Calculated properties

compound	symmetry	system	method	remark	volume [Å³ per atom]	measured
RuCuPtAl	No. 216	-	PBEsol	-	13.7	-
Ag2CdSiS3Te	Pm	-	PBEsol	-	23.6	-
CI₂Se₄	No. 33	2 GPa	rVV10	-	27.4	-
Sr2FeNbO6	C2/m	+2.4% uniaxial strain along [010]	HSE06	not the ground state	12.6	-
LaLuP₂	No. 166	-	MACE-MPA-0 (machine-learned potential)	-	24.1	-
TiSnO4	I-4m2	-	LDA	-	12.6	-
CH₃Cl	No. 14	-	HSE06+D3(BJ)	-	12.9	-
NiIrGe₂	No. 14	biaxially strained by -2.25% in the (001) plane	r2SCAN	-	14.1	-
Ta3WSe8	R-3m	-	rev-vdW-DF2	-	21.8	-
CO2	P42/mnm	at 4 GPa	r2SCAN+D3(BJ)	-	11.3	CO2 (Pa-3) at ambient pressure: volume 14.82 Å³/atom (150 K, diffraction)
cubic antiperovskite Sr₃SnO	-	-	optB86b-vdW	-	26.8	-
CaRhIn	No. 62	-	PBEsol	-	21.3	-